First-principles data

Task: estimate the HSE06 result for B5PS4 in P3m1.
Answer: formation energy -0.4 eV per atom

Task: estimate the PBE result for Cl₃V in Fddd.
Answer: formation energy -1.3 eV per atom
In experiments on Cl3V (R-3), the formation enthalpy is -580.8 kJ/mol (298 K, standard value quoted from the CRC Handbook).